Computed values

AgZn2InS4 (I-4) by HSE06 with spin-orbit coupling where it matters, at 300 K => hole density-of-states effective mass (HSE06) 1.76 m_0
cubic double perovskite strontium aluminum niobate by r2SCAN => computed VBM–CBM gap 3.5 eV
Ba2Zr7O16 (R-3) by DD-r²SCANH with spin-orbit coupling => bandgap difference (lowest direct − fundamental, DD-r2SCANH) 0.23 eV
Ca6SiO8 (Fm-3m) by r2SCAN => cell volume per atom 14 Å³ per atom
KYTe2 (R-3m) by r²SCAN+rVV10 => magnetization M 0.0 μ_B/atom
AlTi4N3 MAX phase by r2SCAN => ΔEf -1.6 eV per atom
Mg2Ga5 (I4/mmm) by anisotropic Eliashberg theory in r²SCAN => r2SCAN superconducting critical temperature from the anisotropic Eliashberg equations 0.1 K
orthorhombic magnesium tin nitride, temperature: 300, grain: 1 by HSE06 => lattice contribution to the thermal conductivity at 300 K, maximum over all directions (Boltzmann transport, HSE06) 48.93 W/(m·K), average isotopically pure lattice thermal conductivity at 300 K (BTE, HSE06) 51.35 W/(m·K), four-phonon scattering fraction for heat-carrying phonons at 300 K (BTE, HSE06) 2.5 %, HSE06 BTE mean free path Λ50 at 50% thermal conductivity accumulation at 300 K 409.3 nm, κL along a at 300 K (HSE06, BTE) 46.25 W/(m·K), lattice thermal conductivity κb at 300 K from HSE06 BTE calculations 44.82 W/(m·K)
tetragonal zircon bismuth vanadium tetraoxide by DD-r²SCANH with spin-orbit coupling => bandgap difference (lowest direct − fundamental, DD-r2SCANH) 0.00 eV
DyPt2Ge2 (I4/mmm) by r²SCAN+rVV10 => largest plasma energy ħω_p along any direction 6.06 eV, largest minus smallest principal plasma frequency 1.24 eV
jadeite (NaAlSi2O6) by r2SCAN => BTE-calculated LTC along the a axis at 300 K using r2SCAN 8.28 W/(m·K), b-axis lattice thermal conductivity at 300 K from the Boltzmann transport equation with r2SCAN 8.26 W/(m·K), κph ∥ c (300 K, BTE, r2SCAN) 12.00 W/(m·K), κ-weighted median phonon MFP (r2SCAN, BTE, 300 K) 33.9 nm, average LTC at 300 K excluding isotope scattering, from r2SCAN Boltzmann transport calculations 9.64 W/(m·K), four-phonon (4ph) share of scattering among the phonons responsible for heat transport at 300 K from the Peierls–Boltzmann equation in r2SCAN 7.0 %; vs measured: thermal conductivity = 6.661 W/(m K) (jadeite), thermal conductivity = 5.611 W/(m K) (jadeite, 298 K)
AgHg2InSe4 (Cm) by Boltzmann equation in the hybrid HSE06 (remark: k-mesh untested) => max/min LTC anisotropy at 300 K (DFT-HSE06 + BTE) 1.49, min. principal κL (300 K, BTE, HSE06) 0.37 W/(m·K), average κL at 300 K (HSE06, BTE) 0.45 W/(m·K)
InSbBr6 (C2) by HSE06 => computed minimum direct band gap 3.35 eV, computed band gap in the presence of spin-orbit coupling 2.81 eV
orthorhombic ZnGeN2 (Pna21), wavelength: 355, thickness: 2000, diameter: 50, bias: 3, gap: HSE06, bands: semilocal, shift: 0.12 by HSE06, with r²SCAN's spin-orbit correction and a shift set by hand (remark: with an input set by hand) => computed absorber energy bandgap (Eg) in the photodiode 3.40 eV
vanadium(IV) oxyfluoride (Cc) by Boltzmann equation in the hybrid HSE06 => relative coherence contribution to the lattice thermal conductivity at 300 K (BTE, HSE06) 6.47 %, mean relative phonon linewidth at 300 K (BTE, HSE06) 2.22 %
magnesium orthogermanate (Cmc21), gap: HSE06, wavelength: 420, thickness: 500 by r²SCAN with independent particles and HSE06's gap, at long wavelengths => n(0) (IPA) 1.782, independent-particle birefringence Δn in the long-wavelength limit 0.021; vs measured: Mg2GeO4 (spinel, Fd-3m): refractive index = 1.768 (at 589 nm)
LaNiTeO6 (C2) by r2SCAN => ΔEf -1.9 eV per atom
Cu3TiS4 (P-43m) by r2SCAN => ΔEf -0.7 eV per atom
kesterite-type copper magnesium tin selenide by HSE06 => computed VBM–CBM gap 1.0 eV
Al2SbAs (I-42d), temperature: 300, mass of: Al, mass: 69.7 by Boltzmann equation in r²SCAN+rVV10, with Al's mass set to 69.7 => off-diagonal share of the phonon thermal conductivity at 300 K from r2SCAN Boltzmann transport with one atomic species assigned a different mass 0.87 %, relative weight of four-phonon processes in the scattering of heat-conducting phonons at 300 K after changing the mass of one atomic species (r2SCAN Boltzmann transport) 8.9 %, phonon mean free path at 50% cumulative lattice thermal conductivity at 300 K (BTE, r2SCAN, one element's mass changed) 263.4 nm, BTE-calculated LTC along the a axis at 300 K using r2SCAN with one element assigned a different mass 26.06 W/(m·K), κL along b at 300 K (r2SCAN, phonon BTE, modified mass for one element) 26.06 W/(m·K), r²SCAN Boltzmann transport lattice thermal conductivity κ_lat along c at 300 K with an artificial mass for one element 23.85 W/(m·K)
Mg3ZnTe4 (P-43m) by Boltzmann equation in r²SCAN => fractional contribution of intermode tunnelling to κph at T = 300 K from the phonon Boltzmann equation in r2SCAN 0.98 %, lattice thermal conductivity anisotropy ratio κ_max/κ_min at 300 K (BTE, r2SCAN) 1.00, κ_lat along the lowest-conductivity axis (T = 300 K, r²SCAN) 11.65 W/(m·K), average phonon broadening relative to mode frequency at 300 K from the BTE with the r2SCAN functional 0.92 %, average κL at 300 K (BTE, r2SCAN) 11.65 W/(m·K)
half-Heusler ThNiSn by r²SCAN+rVV10 => ΔEf -0.7 eV per atom
InAsS4 (P2/m) by Boltzmann equation in r²SCAN+rVV10 => fractional contribution of intermode tunnelling to κph at T = 300 K from the phonon Boltzmann equation in r2SCAN 3.00 %, average phonon broadening relative to mode frequency at 300 K from the BTE with the r2SCAN functional 4.10 %
Sc5Si3 (P63/mcm) by r²SCAN, for the best-conducting or the mean polarisation (remark: above a zero of ε1 at 0.39 eV that is too damped to count) => energy of the lowest-lying plasmon mode for the most conducting or the mean polarization 15.39 eV
tin dibromide (Pnma), (103) surface plane by r²SCAN+rVV10 => surface energy σ 0.2 J/m²
Bi14MoO24 (P1) by r²SCANh (remark: without LO-TO splitting) => top zone-centre optical mode 921 cm-1
caesium silver bismuth bromide (Fm-3m), (111) surface plane by r²SCAN+rVV10 => ionization energy 5.9 eV; vs measured: Cs2AgBiBr6 (cubic double perovskite (elpasolite), Fm-3m): ionisation energy = 6.22 eV (film, ultraviolet photoelectron spectroscopy)
Ca2OSe (Pmmn) by HSE06 => computed minimum direct band gap 3.20 eV, ρ_calc 3.54 g/cc, E_hull (compound itself excluded from the hull) 48 meV atom⁻¹
V5GaC2 (Immm) by r2SCAN => ρ_calc 6.39 g/cc, E_hull (compound itself excluded from the hull) 48 meV atom⁻¹, cohesive energy of the solid 5.66 eV per atom, electronic DOS g(EF) 0.39 per eV per atom
Tb2Ni3Si5 (Ibam) by PBEsol => smallest principal value of the phonon-limited resistivity tensor at 300 K 19.13 μΩ·cm, ratio of the largest to the smallest principal resistivity 1.89, resistivity due to phonon scattering at 77 K, calculated with Ziman's formula 2.63 μΩ·cm, relative temperature coefficient of the electron-phonon resistivity, d(ln ρ)/dT, at 300 K 0.394 % per K, Drude scattering time τ at 300 K 21.1 fs, plasma frequency (PBEsol) 3.19 eV
Li3CaGa2 (Cmcm), spin-orbit: if heavy by r2SCAN => r2SCAN electron-phonon resistivity at 300 K in the lowest-resistivity direction, including any SOC correction 27.30 μΩ·cm, ρ_max/ρ_min over directions (r2SCAN, SOC-corrected where applicable) 4.35, r2SCAN Ziman electron-phonon resistivity at 77 K, SOC-corrected where applicable 7.15 μΩ·cm, relative increase in electron-phonon resistivity with temperature at 300 K in r²SCAN (spin-orbit correction included, if any) 0.364 % per K, Drude relaxation time at 300 K (r2SCAN, with any spin-orbit correction) 7.7 fs, bare plasma frequency from the r2SCAN functional, after any correction for spin-orbit effects 3.91 eV
dilithium oxide (Fm-3m) by HSE06 => computed minimum direct band gap 7.16 eV